First-principles data

Q: What does PBEsol give for B1 ZrN?
A: The a is 4.551 Å.
Experimentally, ZrN (Fm-3m) has a = 4.578 Å (fcc).

Q: What does r2SCAN give for Sc replacing Ti (14-fold site) in intermetallic Ti3Ta3Ru4Cu2 [P-3m1] (doped with 16.7% scandium)?
A: The a is 4.393 Å, the c is 10.83 Å, the mean distance between the dopant and its 14 nearest neighbours is 2.905 Å and the change in cell volume per atom is 1.037 %.

Task: estimate the PBEsol result for S replacing F in cubic EuF2 (on 1 of 16 sublattice sites).
Answer: a 5.832 Å, mean distance between the dopant and its 4 nearest neighbours 2.617 Å and change in cell volume per atom 4.324 %

Task: estimate the PBEsol result for Li2TaNbO6 [R-3].
Answer: a 5.166 Å and c 13.73 Å

Q: What does r2SCAN give for S replacing C (next to 2 Mo, 1 V and 3 W) in C3 Mo1 N2 V2 W2 [Cm] (doped with 11.1% sulfur)?
A: The a is 12.25 Å, the unit-cell parameter b is 2.883 Å, the c is 5.678 Å, the mean distance between the dopant and its 6 nearest neighbours is 2.272 Å and the change in cell volume per atom is 2.867 %.

Q: What does PBE give for Bi substituting for Ge (6-fold site) in ZrGe3Si2N8 [Imm2] (1 in 6)?
A: The a is 5.913 Å, the unit-cell parameter b is 6.072 Å, the c is 8.440 Å, the mean distance between the dopant and its 6 nearest neighbours is 2.267 Å and the change in cell volume per atom is 5.192 %.

Q: What does PBE give for SnGe2Se2Te [P3m1]?
A: The a is 4.147 Å, the c is 10.71 Å, the density is 5.722 g/cc, the average nearest-neighbor distance ⟨dNN⟩ is 2.802 Å and the shortest interatomic distance is 2.722 Å.

Q: What does r2SCAN give for Sn replacing Al (next to 6 Al and 6 Mo) in Ti3Mo3Al2C4 (titanium molybdenum aluminum carbide) [P3m1] (doped with 12.5% tin)?
A: The a is 3.021 Å, the c is 18.68 Å, the mean distance between the dopant and its 12 nearest neighbours is 2.928 Å and the change in cell volume per atom is 0.896 %.

Q: What does r2SCAN give for Sn replacing Cd (site 2 of 2) in MgCd2Zn3O6 (magnesium cadmium zinc oxide) [Cm] (on 1 of 6 sublattice sites)?
A: The a is 12.52 Å, the unit-cell parameter b is 3.348 Å, the c is 7.873 Å, the mean distance between the dopant and its 4 nearest neighbours is 2.102 Å and the change in cell volume per atom is 0.111 %.

Task: estimate the LDA result for Al replacing Pb (next to 3 Se and 3 Te) in ordered PbS0.25Se0.25Te0.5 [R3m] (doped with 25% aluminum).
Answer: a 4.079 Å, c 44.48 Å, mean distance between the dopant and its 6 nearest neighbours 2.761 Å and change in cell volume per atom -8.859 %

Q: What does PBE give for intermetallic WMoCuAl5 [P4/mmm]?
A: The a is 3.779 Å and the c is 8.291 Å.

Q: What does PBEsol give for a (100)-oriented film of Ge2 Mo1 Si2 Ta1 (roughly 8 angstroms thick, using the ordered phase's crystallographic axes)?
A: The a is 3.280 Å, the unit-cell parameter b is 6.568 Å, the average nearest-neighbor distance ⟨dNN⟩ is 2.581 Å and the thickness between the outermost atoms is 6.725 Å.

Task: estimate the PBE result for a (110) film of RuFe (about 8 Å thick).
Answer: a 2.960 Å, unit-cell parameter b 4.186 Å, average nearest-neighbor distance ⟨dNN⟩ 2.533 Å and thickness between the outermost atoms 6.579 Å

Task: estimate the PBE result for Sn3Si4 (tin silicide) [R3m].
Answer: a 4.223 Å and c 72.82 Å

Task: estimate the r2SCAN result for Ga1 H1 Si1 Sr1 [P3m1].
Answer: a 4.165 Å, c 4.985 Å, density 4.133 g/cc, average nearest-neighbor distance ⟨dNN⟩ 2.099 Å and avg. NN distance (Ga) 1.741 Å
In the lab, it shows a = 4.188, c = 5.003 Å (diffraction).

Task: estimate the PBE result for As replacing P (next to 3 Ga and 1 In) in InGa2P3 (indium gallium phosphide) [Cm] (-3.6% (11-20) biaxial strain ({110} of the parent cubic lattice), 1 out of 12 replaced).
Answer: a 6.677 Å, unit-cell parameter b 4.122 Å, c 9.479 Å, mean distance between the dopant and its 4 nearest neighbours 2.489 Å and change in cell volume per atom 0.608 %

Q: What does rev-vdW-DF2 give for Bi replacing Te (site 2 of 5) in Ge2 In1 Sb1 Te5 [P3m1] (doped with 20% bismuth)?
A: The a is 4.267 Å, the c is 16.97 Å, the mean distance between the dopant and its 3 nearest neighbours is 2.796 Å and the change in cell volume per atom is -0.206 %.

Task: estimate the PBE result for Ga replacing Al (site 3 of 4) in intermetallic Cu3Al5 [Pmm2] (doped with 20% gallium).
Answer: a 3.795 Å, unit-cell parameter b 5.703 Å, mean distance between the dopant and its 12 nearest neighbours 2.752 Å and change in cell volume per atom 0.628 %

Q: What does PBEsol give for Ge9Si5 [Cm]?
A: The a is 6.849 Å, the unit-cell parameter b is 3.954 Å and the c is 22.71 Å.

Task: estimate the PBEsol result for Pt substituting for Ni (16-fold site) in HfNi5 [F-43m] (1 in 20).
Answer: a 6.604 Å, mean distance between the dopant and its 16 nearest neighbours 2.786 Å and change in cell volume per atom 1.138 %

Q: What does r2SCAN give for P replacing Ge in Ge1 Si5 [Cmc2_1] (doped with 25% phosphorus)?
A: The a is 3.912 Å, the unit-cell parameter b is 10.66 Å, the c is 12.54 Å, the mean distance between the dopant and its 4 nearest neighbours is 2.333 Å and the change in cell volume per atom is -1.100 %.

Task: estimate the PBE result for α-RbAlF4 [P4/mbm].
Answer: a 5.215 Å and c 6.415 Å
Experiment gives RbAlF4 (P4/mbm) a = 5.138, c = 6.291 Å (diffraction).

Task: estimate the PBEsol result for Zr replacing Hf in ordered Hf0.5Ti0.5Ge [Pmma] (doped with 25% zirconium).
Answer: a 7.568 Å, unit-cell parameter b 3.799 Å, c 4.716 Å, mean distance between the dopant and its 12 nearest neighbours 2.916 Å and change in cell volume per atom 0.242 %

Q: What does r2SCAN give for Sb replacing Pb in ordered PbHf0.5Ti0.5O3 [I4mm] (on 1 of 8 sublattice sites)?
A: The a is 5.713 Å, the c is 8.246 Å, the mean distance between the dopant and its 8 nearest neighbours is 2.601 Å and the change in cell volume per atom is 0.577 %.